Computed values

In experiments on InTe (Fm-3m), the volume is 29.22 Å³/atom (diffraction). Calculations on InTe (P63/mmc, #194) with PBEsol+D3(BJ) yield a cell volume per atom of 33 Å3/atom.
Calculations on GeSi5C6 (P3m1, #156) (-4.5% biaxial strain in (0001), no Poisson relaxation) with SevenNet-l3i5 (machine-learned potential) yield a softest optical mode frequency at q = 0 (negative if unstable) of 102.3 cm^-1.
Calculations on NiAuSn8 (C222, #21) (uniaxially strained by -1.5% along [010]) with DFT-PBEsol yield a lattice parameter a of 6.433 Å, a b lattice parameter of 11.26 Å, a length of lattice vector c of 6.442 Å, a crystallographic density D_x of 8.582 g/cc, a ⟨d_NN⟩ of 2.709 Å and a shortest Ni nearest-neighbour distance of 2.690 Å.
With DFT-PBE, we obtain for Mg2Cu5 (I4/mmm) (+1.5% biaxial strain in the (001) plane) a N(E) within ~0.2 eV of E_F of 0.334 states/eV per atom and an average in-plane stress (tensile positive) of 1.143 GPa.
Calculations on Ba2ZrTiO6 (Pmm2, #25) (biaxial ε_∥ = +0.5%, (010) plane) with DFT-PBE yield an energy relative to the unstrained structure of 0.428 meV per atom and an average in-plane stress (tensile positive) of 1.215 GPa.
With MACE-MPA-0 (machine-learned potential), we obtain for InOH (Fddd, #70) a cell volume per atom of 12 Å3/atom.
With MACE-MPA-0 (machine-learned potential), we obtain for a two-dimensional (2D) nanosheet of ZrSSe a formation enthalpy of -1.4 eV atom⁻¹.
Calculations on Sn3PO4F3 (R3, #146) (+1% biaxial strain in (0001), no Poisson relaxation) with DFT-PBE yield a conduction-band effective mass of 0.86 m_0.
Calculations on ZrSn3S8 (R-3m) with PET-OMAD-S+D3(BJ) (machine-learned potential) yield a formation enthalpy of -0.8 eV atom⁻¹.
With DFT-r2SCAN, we obtain for MgCd (Fd-3m, #227) (fixed LiCd cell) a N(E) within ~0.2 eV of E_F of 0.309 states/eV per atom and a mean carrier speed at the Fermi energy of 10.93 10⁵ m/s.
Calculations on MgZnO2 (Pmn21, #31) (biaxial ε_∥ = -0.5%, (001) plane) with DFT-PBEsol yield a softest optical mode frequency at q = 0 (negative if unstable) of 70.33 cm^-1, a mean electronic dielectric constant ε_∞ of 3.686 and a directionally averaged long-wavelength refractive index of 1.920.
Experiment gives SiO2 (P3121) at ambient pressure a volume of 12.58 Å³/atom (diffraction). With PET-OMAD-S+D3(BJ) (machine-learned potential), we obtain for SiO2 (I-42d, #122) (pressurized to 8 GPa) a cell volume per atom of 11 Å3/atom.
With DFT-PBEsol, we obtain for Cu3TeS3Cl (R3m, #160) (biaxial ε_∥ = +2%, (0001) plane) (remark: doubtful) a mean electronic dielectric constant ε_∞ of 11.09 and a directionally averaged long-wavelength refractive index of 3.329.
With DFT-PBEsol, we obtain for Pb2HfTiO6 (P4mm, #99) (+2% biaxial strain in (001), no Poisson relaxation) (remark: doubtful) a conduction-band effective mass of 0.33 m_0.
Calculations on wurtzite GaAs (P63mc) (+1% biaxial strain in the (10-10) plane) with DFT-PBEsol yield an energy relative to the unstrained structure of 2.094 meV per atom and an average in-plane stress (tensile positive) of 1.461 GPa.
With PET-OMat-S (machine-learned potential), we obtain for Nb8Ni2AlSi (P422, #89) a softest optical mode frequency at q = 0 (negative if unstable) of 105.2 cm^-1.
Calculations on Ba2CaNb3O9 (Cmmm, #65) (uniaxially strained by +2% along [100]) with DFT-PBEsol yield a cell volume per atom of 13 Å3/atom.
With DFT (LDA), we obtain for K2SnWF12 (Cmmm) a computed band-gap energy of 2.2 eV.
With DFT-PBE, we obtain for Mg5SSe3Te (Imm2, #44) a formation enthalpy of -1.2 eV atom⁻¹.
With DFT-PBE, we obtain for Pd4Au3Ag (C2/m, #12) (biaxial ε_∥ = -1.5%, (100) plane) a cell volume per atom of 16 Å3/atom.
In the lab, unstrained SrTiO3 (perovskite, Pm-3m) shows a smallest direct gap of 3.75 eV (ellipsometry). With DFT-HSE06, we obtain for tausonite (SrTiO3) (uniaxially strained by -0.8% along [110]) a computed lowest direct band-gap energy E_dir of 3.585 eV.
With DFT-PBEsol, we obtain for TaNiAl2 (I4/mmm, #139) (pressurized to 4.5 GPa) a N(E) within ~0.2 eV of E_F of 0.774 states/eV per atom and a mean carrier speed at the Fermi energy of 2.781 10⁵ m/s.
With DFT-PBEsol, we obtain for TaReMo2P4 (Pmm2, #25) (biaxial ε_∥ = +1%, (001) plane) a N(E) within ~0.2 eV of E_F of 0.403 states/eV per atom.
With PET-OMat-S (machine-learned potential), we obtain for TiTaGeSi3 (C222, #21) (biaxial ε_∥ = -1.5%, (010) plane) an energy relative to the unstrained structure of 8.681 meV per atom and an average in-plane stress (tensile positive) of -6.401 GPa.
With DFT-PBEsol, we obtain for Hf2Ni (I4/mcm, #140) a formation enthalpy of -0.4 eV atom⁻¹.
With DFT-PBEsol, we obtain for La2ScIn9 (P-3m1, #164) (biaxial ε_∥ = +1%, (0001) plane) a lattice parameter a of 6.617 Å, a length of lattice vector c of 7.953 Å, a crystallographic density D_x of 7.466 g/cc, a ⟨d_NN⟩ of 3.198 Å, a shortest In nearest-neighbour distance of 3.164 Å and a distance from In to its farthest first-shell neighbor of 3.401 Å.
Calculations on LaSc3O6 (P3m1, #156) with DFT-HSE06 yield a computed lowest direct band-gap energy E_dir of 5.227 eV.
Calculations on a two-dimensional (2D) nanosheet of TaSnS4 with PW91 yield an E_vac − E_F of 5.7 eV.
With DFT-PBE, we obtain for CaVO2Se (Amm2) a N(E) within ~0.2 eV of E_F of 0.294 states/eV per atom, a DOS spin polarization near E_F of 86.43 % and a maximum local spin moment of 0.952 μB.
With DFT-PBE, we obtain for Nb2AsP (Cm) (-0.8% uniaxial strain along [100]) a N(E) within ~0.4 eV of E_F of 0.282 states/eV per atom, an energy relative to the unstrained structure of 0.678 meV per atom and a tension-positive uniaxial stress of -1.482 GPa.
Calculations on CuAlO2 (P3m1, #156) with AM05 (remark: doubtful) yield a N(E) within ~0.2 eV of E_F of 0.234 states/eV per atom.
Calculations on cubic perovskite RbZnF3 (Pm-3m, #221) (shear strain of +0.75% between the [110] and [001] directions) with GW (G₀W₀@PBE) yield a computed lowest direct band-gap energy E_dir of 8.351 eV.